Computed values

Compound	Symmetry	System	Method	Remark	Result	experiment
HfRuSb	F-43m	(1 1 0) facet, thickness t = 17.7 Å	HISS	-	density of states within about 0.2 eV of the Fermi level 0.710 states/eV per atom	-
MgBeSe₂	Cm	(0 1 0) facet, thickness t = 9.6 Å	DFT-PBEsol	-	ionization energy 5.96 eV	-
KTaO₃	R-3	-	MACE-MPA-0 (machine-learned potential)	-	energy of formation -2.80 eV/atom	KTaO3 (perovskite, Pm-3m): formation enthalpy = -1408 kJ/mol (powder, calorimetry)
Ca2BiF	P21/c	(001) surface, 6.9 Å film	DFT-PBEsol	-	electron affinity 2.54 eV	-
Sr₂AuIn₃	Cm	-	PET-OMat-S (machine-learned potential)	-	bulk modulus 39 GPa	-
Ta₂Si	Pnma	(1 0 0) facet, thickness t = 6.7 Å	DFT-PBEsol	-	surface energy 3.43 J/m2	-
WPt₅	Cmmm	(1 0 0) facet, thickness t = 7.8 Å	WC	-	density of states within about 0.2 eV of the Fermi level 0.867 states/eV per atom	-
RbVP₂S₇	C2	substitutional bromine impurity at the sulfur site (Br_S) (site 2 of 4), 1 out of 28	DFT-r2SCAN	-	substitution energy 0.47 eV	-
ScAlN₂	Cm	-	DFT-r2SCAN	-	lattice constant a 13.22 Å; lattice constant b 3.053 Å; lattice constant c 6.103 Å	-
Pd3In2Sb	-	(110) film, about 12 Å thick (on the ordered crystal's own axes), with Ga for the outermost In	optB88-vdW	-	work function 4.57 eV	-
BaCuAs	P6₃/mmc	neutral fluorine interstitial (Fᵢ), 24-atom supercell, elemental reference states	DFT-HSE06	doubtful: it includes the strain energy of another functional's geometry	defect formation energy -3.47 eV	-
TaNb₂Rh₃	P4/mmm	neutral tantalum on the niobium site (TaNb), 24-atom supercell, elemental reference states	DFT-r2SCAN	-	defect formation energy -0.08 eV	-